Simulation summary

We ran GGA-PBEsol on MoRuPt4Si6 (space group Pm) (+1.12% shear strain between [010] and [001]) and found that its density of states within about 0.4 eV of the Fermi energy is 0.287 states/eV per atom, its ΔE vs. the undeformed cell is 0.712 meV/atom and its shear stress component is 1.418 GPa. We ran LDA on Ba2FeNbO6 (space group P4/mmm) (no spin) (remark: doubtful) and found that its density of states within about 0.4 eV of the Fermi energy is 0.596 states/eV per atom. When Ta2W3CrC6 (space group Cm) is calculated with r²SCAN (remark: doubtful), the density of states within about 0.4 eV of the Fermi energy is 0.438 states/eV per atom. When ZrWS$_4$ (space group P$\bar{3}$m1) is calculated with GGA-PBE, the density of states within about 0.4 eV of the Fermi energy is 0.152 states/eV per atom. When ordered W$_{0.375}$Mo$_{0.625}$N (space group Pm) is calculated with LDA, the density of states within about 0.4 eV of the Fermi energy is 0.367 states/eV per atom. We ran r²SCAN on Pd$_2$Pt$_2$GeSi$_3$ (space group Pm) (-1.5% uniaxial strain along [001]) and found that its density of states within about 0.4 eV of the Fermi energy is 0.237 states/eV per atom, its ΔE vs. the undeformed cell is 1.946 meV/atom and its σ (uniaxial, tension positive) is -2.621 GPa. When WFe (space group Cmmm) (-3.6% biaxial strain in the (001) plane, other dimensions held) is calculated with r²SCAN, the density of states within about 0.4 eV of the Fermi energy is 0.610 states/eV per atom and the maximum site-projected spin moment is 2.258 μ_B. When unstrained Fe3P (I-4) is measured, the ordered moment is 1.83 μB (for Fe, neutron diffraction). When schreibersite (Fe$_3$P) (+1% uniaxial strain along [001], other dimensions held) is calculated with GGA-PBEsol, the density of states within about 0.4 eV of the Fermi energy is 0.967 states/eV per atom, the spin polarization P close to the Fermi level is -23.69 %, the maximum site-projected spin moment is 2.078 μ_B, the ΔE vs. the undeformed cell is 1.211 meV/atom and the σ (uniaxial, tension positive) is 3.400 GPa.